Calculated properties

[r2SCAN+rVV10] ScMn₃O₅H [P-3m1, No. 164]: maximum local magnetic moment = 3.84 μ_B, μ0M = 0.00 T, energy change from FM to the most stable non-FM ordering = -268.8 meV per magnetic atom
[r2SCAN+U] Cr₃F₇ [P2₁/m, No. 11]: maximum local magnetic moment = 2.92 μ_B, μ0M = 0.00 T, energy change from FM to the most stable non-FM ordering = -61 meV per magnetic atom
[HSE06 hybrid DFT] ZrUN₂ [R-3m, No. 166]: maximum local magnetic moment = 1.72 μ_B, μ0M = 0.49 T, energy change from FM to the most stable non-FM ordering = 22 meV per magnetic atom
[DFT (PBE)] Th3P4-type U₃As₄: maximum local magnetic moment = 1.81 μ_B, μ0M = 0.46 T, magnitude of the spin polarization at the Fermi level = 99 %, energy change from FM to the most stable non-FM ordering = 95 meV per magnetic atom; vs measured: ordered moment 1.71 μB (Th3P4 type, for U), net moment 0.793 μB/atom (at 4 K, from the magnetisation, on a single crystal)
[r2SCAN+U] Cs₅Fe₂N₃F₁₀ [C2/m, No. 12]: maximum local magnetic moment = 4.04 μ_B, μ0M = 0.00 T, energy change from FM to the most stable non-FM ordering = -15 meV per magnetic atom
[r2SCAN meta-GGA] NiNaO [I4/mmm, No. 139] (remark: the magnetic order is undecided): maximum local magnetic moment = 0.85 μ_B, μ0M = 0.27 T, magnitude of the spin polarization at the Fermi level = 100 %, energy change from FM to the most stable non-FM ordering = 0.0 meV per magnetic atom
[r2SCAN meta-GGA] TiFeBa₂O₆ [I4/mmm, No. 139]: maximum local magnetic moment = 3.00 μ_B, μ0M = 0.00 T, energy change from FM to the most stable non-FM ordering = -14.8 meV per magnetic atom
[r2SCAN meta-GGA] Re₂La₃O₁₀ [C2/m, No. 12]: maximum local magnetic moment = 0.16 μ_B, μ0M = 0.00 T, energy change from FM to the most stable non-FM ordering = -1 meV per magnetic atom
[r2SCAN+U] MoLaBa₂O₆ [C2/m, No. 12]: maximum local magnetic moment = 0.52 μ_B, μ0M = 0.00 T, energy change from FM to the most stable non-FM ordering = -11 meV per magnetic atom
[r2SCAN+U] Co₃O₅B [P2/m, No. 10]: maximum local magnetic moment = 2.58 μ_B, μ0M = 0.00 T, energy change from FM to the most stable non-FM ordering = -20 meV per magnetic atom; vs measured: Co3O5B (Pbam): ordered moment 3.8 μB (for Co, the largest of four cobalt sites, at a low temperature, by neutron diffraction)
[PBE+U] NiCsO₂ [Cmce, No. 64]: maximum local magnetic moment = 1.76 μ_B, μ0M = 0.00 T, energy change from FM to the most stable non-FM ordering = -141 meV per magnetic atom
[r2SCAN+rVV10] AuCuNa₂Br₆ [Cm, No. 8] (remark: the magnetic order is undecided): maximum local magnetic moment = 0.26 μ_B, μ0M = 0.00 T, energy change from FM to the most stable non-FM ordering = 6 meV per magnetic atom